| Crystal | Space group | Case | expt. | Theory | Remark | Result |
|---|---|---|---|---|---|---|
| monoclinic hafnia | - | +2.4% [010] uniaxial strain | - | DFT-PBE | - | harmonic average of the effective mass of holes over crystal directions 3.176 mₑ; energy relative to the unstrained structure 5.459 meV/atom; σ (uniaxial, tension positive) 6.298 GPa |
| orthorhombic tin lead silicide Sn4PbSi3 | Pmm2, No. 25 | - | - | DFT (r2SCAN) | - | calculated E_gap 0.00 eV |
| cubic Rh-Co compound RhCo3 | Pm-3m, No. 221 | - | - | DFT-PBE | - | average volume per atom 12.0 Å^3/atom |
| orthorhombic potassium gold sulfide KAuS | Cmcm, No. 63 | uniaxial [001] strain of -2.4%, laterally clamped | - | PBEsol0 | - | calculated E_gap 3.28 eV |
| orthorhombic Ag2MgSiTe4 | Aem2, No. 39 | - | - | SevenNet-0 (machine-learned potential) | - | K0 35 GPa |
| trigonal Cd3HgS2Se2 | P3m1, No. 156 | (0001) biaxial strain, ε = +3% | - | SevenNet-l3i5+D3(BJ) (machine-learned potential) | - | lowest zone-center optical phonon frequency (negative if imaginary) 24.05 cm^-1 |
| chromium triiodide | - | 2D sheet | - | WC | - | valence band maximum below the vacuum level 5.66 eV |
| Sr2NbTiO6 | P4/mmm | +3% biaxial strain in the (001) plane | - | DFT-PBE | - | density of states N(E) averaged over approximately EF ± 0.2 eV 0.220 states/eV per atom |
| cubic Pd-Ag-Cu compound Pd2AgCu | Fm-3m, No. 225 | - | - | EAM (force field) | - | average volume per atom 14.9 Å^3/atom |
| cubic V-Pt compound VPt3 | Pm-3m, No. 221 | - | - | MACE-MPA-0 (machine-learned potential) | - | Hill shear modulus 116.2 GPa; VRH Young's modulus 302.9 GPa; elastic tensor component C11 374.3 GPa; elastic tensor component C12 197.2 GPa; elastic tensor component C44 139.4 GPa; Poisson's ratio (Voigt–Reuss–Hill average) 0.303 |
| alpha-cristobalite silica | P41212, No. 92 | - | highest zone-centre phonon 1196 cm⁻¹ (powder, infrared spectroscopy) | non-SCC DFTB (tight binding) | without LO-TO splitting | ω_max(Γ) 1179 cm^-1 |
| tetragonal tin magnesium oxide Sn2MgO3 | P4/nmm, No. 129 | - | - | HSE06@PBE | - | calculated E_gap 1.80 eV |
| monoclinic scandium aluminum oxide Sc3AlO6 | Cm, No. 8 | - | - | DFT-PBEsol | - | E_f -3.41 eV per atom |
| K3NbO8 | I-42m | - | - | DFT-PBEsol | - | E_f -1.66 eV per atom |
| monoclinic ordered Ta0.5Nb0.5P | Pc, No. 7 | (001) biaxial strain, ε = +3% | - | DFT-PBEsol | - | lattice constant a 4.828 Å; length of lattice vector b 4.829 Å; unit-cell parameter c 6.004 Å; density 8.701 g/cm^3; nearest-neighbor distance averaged over all atoms 2.528 Å; shortest P–neighbor distance in the first coordination shell 2.527 Å |
| K3MoF6 | Fm-3m | - | - | HSE06@PBE | - | calculated E_gap 3.00 eV |
| trigonal Al2GaB3Sb6 | P3m1, No. 156 | - | - | MACE-MPA-0 (machine-learned potential) | - | E_f 0.25 eV per atom |
| TaCo2 | Fd-3m | -0.5% biaxial strain in the (111) plane | - | DFT-PBEsol | doubtful | direction-averaged in-plane stress σip (positive for tension) -2.830 GPa |
| PtSSe | C2 | - | - | DFT (LDA) | doubtful: it includes the strain energy of another functional's geometry | E_f -0.47 eV per atom |
| trigonal ordered SnS0.5Se1.5 | P-3m1, No. 164 | (0001) biaxial strain, ε = -1% | - | r2SCAN+D3(BJ) | doubtful: the k-points may have missed a band edge, or a crossing of bands | calculated E_gap 0.92 eV |
| tetragonal hafnium molybdenum nitride Hf2Mo3N5 | I4/mmm, No. 139 | - | - | DFT-PBEsol | - | average volume per atom 10.5 Å^3/atom |
| monoclinic Ag-Cu-Sn compound Ag3Cu3Sn2 | Pm, No. 6 | - | - | DFT (LDA) | - | average volume per atom 15.6 Å^3/atom |
| Bi4Ti3O12 | C2/m | - | - | DFT (LDA) | - | harmonic average of the effective mass of holes over crystal directions 1.651 mₑ |
| rhombohedral silver | R-3m, No. 166 | - | - | DFT (r2SCAN) | - | density of states N(E) averaged over approximately EF ± 0.2 eV 0.269 states/eV per atom; mean carrier speed at the Fermi energy 13.78 10⁵ m/s |